Simulation summary

HSE06 predicts that Zr2VZn in P4/mmm, #123 (on the lattice of Ti2VZn) has a calculated band gap of 0.00 eV.
HISS predicts that Zr2InAl in P4/mmm, #123 (+0.5% biaxial strain in the (100) plane) has a calculated band gap of 0.00 eV.
GGA-PBEsol predicts that Pt2SO in Fmmm, #69 has a calculated band gap of 0.00 eV.
OFR2 predicts that BaMg3La2 in P4/mmm, #123 (-4.5% uniaxial strain along [110]) has a calculated band gap of 0.00 eV.
DD-PBE0 gives CsK2BiF6 in R3, #146 a calculated band gap of 8.81 eV.
AM05 predicts that HfTi2Mo in Immm, #71 has a calculated band gap of 0.00 eV.
r²SCAN gives Sr2PbO4 in Pbam a calculated band gap of 1.87 eV. Measurements on it find a band gap of 1.75 eV (orthorhombic Pbam, powder, 300 K, UV-Vis diffuse reflectance).
RS-DDH predicts that Ba2CdB2O6 in C2/m (+3% uniaxial strain along [010]) has a calculated band gap of 6.22 eV.
r²SCAN+D4 gives MgCd3Se2Te2 in Amm2, #38 a calculated band gap of 1.31 eV.
LDA predicts that TiTaSb in I4/mmm has a calculated band gap of 0.00 eV.
WC predicts that Al5As3Sb2 in Imm2, #44 (+2% biaxial strain in the (001) plane) has a calculated band gap of 0.77 eV.
GGA-PBEsol predicts that Eu2O2Se in P-3m1, #164 has a calculated band gap of 0.00 eV.
DD-r²SCANH gives HfPbGe2O8 in P2/m, #10 (on the lattice of HfSnGe2O8) a calculated band gap of 3.37 eV.
SCAN+rVV10 gives NiSnF6 in R-3 a calculated band gap of 3.20 eV.
MS-B86bl gives LiAlO2 (lithium aluminate) in I-42d, #122 a calculated band gap of 5.48 eV.
HSE06 predicts that TiMo5 in P-1, #2 has a calculated band gap of 0.00 eV.
PBE0 gives Hg2Zn2SeTe3 in P-4m2, #115 a calculated band gap of 1.23 eV.
r²SCANh gives 2H-tungsten diselenide in P6_3/mmc, #194 a calculated band gap of 1.53 eV. Measurements on it find a band gap of 1.2 eV (layer-type).
LDA predicts that FePdCu2 in P4mm, #99 (+2% uniaxial strain along [100], other dimensions held) has a calculated band gap of 0.00 eV.
evGW0@r²SCAN gives InGa2BP4 in R3m (+0.5% biaxial strain in the (0001) plane) a calculated band gap of 0.94 eV.
M06-SX predicts that RbSrCO3F in P-6m2, #187 (+2% biaxial strain in the (10-10) plane, other dimensions held) has a calculated band gap of 6.06 eV.
HSE06 predicts that Ti3Zn2Al in Cmmm, #65 has a calculated band gap of 0.00 eV.
GW (G₀W₀@r²SCAN) gives GeSi7 in Cm, #8 (-2.4% biaxial strain in the (001) plane) a calculated band gap of 0.89 eV.
HSE12 gives NiAs-type magnesium selenide (+2% biaxial strain in the (0001) plane) a calculated band gap of 3.37 eV. When unstrained MgSe (zincblende, F-43m) is measured, the band gap is 4.0 eV.
r²SCAN+rVV10 gives MgScPtAu in F-43m, #216 a calculated band gap of 0.00 eV.
LDA predicts that Y2Au2S3O in Pm, #6 has a calculated band gap of 1.53 eV.
HSE06 predicts that CdCl3 in C2, #5 has a calculated band gap of 4.21 eV.
HSE06 predicts that BaS3 (barium trisulfide) in Cmcm, #63 has a calculated band gap of 1.92 eV. Measurements on BaS3 (P-421m) find a band gap of 2.6 eV (film, 295 K, optical transmission).
HSE06 gives PtPb2 in Fm-3m, #225 (on the lattice of PtIn2) a calculated band gap of 0.00 eV.
LAK predicts that tetragonal copper(I) tetraiodomercurate(II) has a calculated band gap of 1.08 eV. In experiments on Cu2HgI4 (I-42m), the band gap is 1.96 eV (film, optical measurement).
HSE06+D3 gives MgTe (magnesium telluride) in R-3m, #166 (+1% uniaxial strain along [11-20]) a calculated band gap of 2.79 eV. Measurements on unstrained MgTe (phase not stated) find a band gap of 3.49 eV.
B1WC gives Bi2O2Se (bismuth oxyselenide) in I4/mmm, #139 (+1.5% biaxial strain in the (110) plane) a calculated band gap of 1.23 eV.